Computed values

Formula; Space group; System; Functional; Remark; Highest phonon wavenumber at q = 0 (without LO–TO splitting) [cm-1]; measured
GeO₂; Pna2₁; -; DFT-r2SCAN; without LO-TO splitting; 945; GeO2 (rutile, P42/mnm): highest zone-centre phonon = 870 cm⁻¹ (B2g Raman)
Sn₂NiPd; P4/mmm; -; DFT-PBEsol; without LO-TO splitting; 164; -
Pt₂Ti₂GeSi; R3m; -; DFT-PBEsol; without LO-TO splitting; 326; -
trigonal Se; P3₁21; +2% uniaxial strain parallel to [0001]; r2SCAN+D3(BJ); without LO-TO splitting; 230; unstrained Se (P3221): highest zone-centre phonon = 237 cm⁻¹ (Raman-active A1 mode)
V₂ScLuO₈; I-4m2; -; DFT-r2SCAN; without LO-TO splitting; 940; -
Pt₂TaMgSr; I-4m2; -; DFT-HSE06; without LO-TO splitting; 303; -
In3Ga2AlAs6; P-4m2; -; DFT-PBEsol; without LO-TO splitting; 354; -
BiSrAs; Cmcm; -; PET-OMat-S (machine-learned potential); without LO-TO splitting; 168; -
Mg₂AsH; R-3m; -; PET-MAD-S 1.6+D3(BJ) (machine-learned potential); without LO-TO splitting; 1825; -
Te; P3₁21; 1 GPa; DFT-PBEsol; without LO-TO splitting; 126; Te (crystalline tellurium (helical chains), P3121) at ambient pressure: highest zone-centre phonon = 144 cm⁻¹ (Raman spectroscopy)
SnLi₂GeSe₂S₂; Fmm2; -; DFT-HSE06; without LO-TO splitting; 385; -
Ni₂FeTe₄; C2/m; 5 GPa; DFT-PBEsol; without LO-TO splitting; 236; -
Pt₂S₂ClF₃; P1; -; rVV10; without LO-TO splitting; 582; -
Sr₂SeH₂; I4/mmm; sheared by +2.25% between the [110] and [001] axes; DFT (LDA); without LO-TO splitting; 951; -
Y₂B₂O₄SeS; Cm; -; DFT-r2SCAN; without LO-TO splitting; 1503; -
MgCa₂B₂O₆; C2/m; -; PET-OMat-S (machine-learned potential); without LO-TO splitting; 1268; -